Calculated properties

Ni3Sn2(10-11) slab (R-3m), d_slab = 8.8 Å
functional: HISS
near-Fermi-level density of states (DOS, window half-width ≈ 0.2 eV): 0.415 states/eV per atom

ordered PbSe0.5Te0.5(1 1 0) slab (Pmn21), d_slab = 12.6 Å
functional: r²SCAN
remark: doubtful: the cells may differ in a second way, such as a distortion that only some of them made, so their differences needn't come from the stated change
computed minimum direct band gap: 0.925 eV
experimental value: bulk PbSe0.5Te0.5 (alloy, Fm-3m): band gap = 0.3 eV (300 K, optical gap)

GeIr6Zn5(0 1 0) slab (Cmmm), d_slab = 6.4 Å
functional: HSE
near-Fermi-level density of states (DOS, window half-width ≈ 0.2 eV): 0.343 states/eV per atom

Pt2Al3 (P-3m1), Mo substituting for Pt, 1 in 18
functional: GGA-PBEsol
near-Fermi-level density of states (DOS, window half-width ≈ 0.4 eV): 0.285 states/eV per atom

Bi3InS6 (Cm), P atom occupying a S lattice site (site 3 of 6), 1 out of 18
functional: LDA
remark: doubtful: it includes the strain energy of another functional's geometry
energy of substitution: 1.8 eV

SeTi2(1 0 0) slab (C2/m), d_slab = 13.7 Å
functional: LDA
near-Fermi-level density of states (DOS, window half-width ≈ 0.2 eV): 1.107 states/eV per atom

O4PuSr (R-3m), neutral Pu-on-Sr antisite defect, simulation box of 24 atoms
functional: r²SCAN
remark: doubtful
near-Fermi-level density of states (DOS, window half-width ≈ 0.4 eV): 0.502 states/eV per atom
spin polarization around the Fermi energy: 99.74 %

AsCoSc2 (Amm2)
functional: vdW-DF3-opt2
average volume per atom: 17 Å³/atom

InN2SbTi4(11-20) slab (P-6m2), d_slab = 6.3 Å
functional: GGA-PBEsol
near-Fermi-level density of states (DOS, window half-width ≈ 0.2 eV): 0.649 states/eV per atom

AlCo3RuTi3 (C2221)
functional: GGA-PBEsol
near-Fermi-level density of states (DOS, window half-width ≈ 0.4 eV): 0.785 states/eV per atom
spin polarization around the Fermi energy: 21.20 %
G_VRH: 78.49 GPa
aggregate Young's modulus Y (VRH): 206.4 GPa
Γ-point frequency of the computational cell's topmost phonon branch: 390.3 cm^-1
largest atomic spin magnetic moment: 0.707 μ_B

Zr2Co2Sn (P4/mbm), (100) surface, 3.5 Å film
functional: HSE
near-Fermi-level density of states (DOS, window half-width ≈ 0.2 eV): 0.575 states/eV per atom

MoTaW4(0 1 0) slab (P21/m), d_slab = 8.9 Å
functional: r²SCAN
E_surf: 3.4 J/m2

BaCaCdAs2 (Cmc21), (110) surface, 8.6 Å film
functional: BLYP
electron affinity: 2.1 eV

Ga3Hf3NiRh2 (P-62m)
functional: GGA-PBEsol
min. optical phonon freq. at Γ (imag. as negative): 89.27 cm^-1

Fe5Co4 (I4/mmm), (110) surface, 17.8 Å film
functional: EAM (force field)
E_surf: 1.7 J/m2

AlCu3Ni4(1 0 0) slab (I4/mmm), d_slab = 5.4 Å
functional: r²SCAN
near-Fermi-level density of states (DOS, window half-width ≈ 0.2 eV): 0.817 states/eV per atom

tausonite (O3SrTi), neutral Ti-on-Sr antisite defect, simulation box of 40 atoms
functional: GW (G0W0@HSE06)
remark: doubtful: the cell's symmetry or starting geometry may have kept it from a lower structure
computed maximum bandgap in the neighbourhood of the Fermi energy: 1.582 eV
computed electronic gap between occupied and empty levels: 1.582 eV
experimental value: undoped O3SrTi (Pm-3m): band gap = 3.2 eV (298 K)

MgNi5(0 1 0) slab (Cmmm), d_slab = 10.7 Å
functional: SOGGA
total magnetic moment per atom: 0.4 μB/atom

YRu6As4 (P-6m2), neutral Ru vacancy (12-fold site), 33-atom cell, from the pure elements
functional: MACE-MPA-0 (machine-learned potential)
ΔE_f: 0.4 eV

Al2In2PSb3(0 1 0) slab (Cm), d_slab = 4.4 Å
functional: PET-MAD-S 1.6 (machine-learned potential)
E_surf: 0.5 J/m2

ordered Ba0.8Ca0.2F2 (I4/m), neutral Ca-on-Ba antisite defect, 30-atom host supercell, chemical potentials taken from the elemental phases
functional: GGA-PBEsol
ΔE_f: 0.3 eV

IrO4Sc(0 0 1) slab (P21/c), d_slab = 10.5 Å
functional: HISS
remark: doubtful
electron affinity: 6.2 eV

NaCl-type SeSn(1 1 0) slab, d_slab = 8.4 Å
functional: optB88-vdW
electron affinity: 3.9 eV
experimental value: SeSn (orthorhombic (GeS-type, Pnma)): electron affinity = 4.03 eV ((100) face, photoemission plus optical absorption)

In5Pd11 (P2/m)
functional: r2SCAN+SOC
near-Fermi-level density of states (DOS, window half-width ≈ 0.4 eV): 0.349 states/eV per atom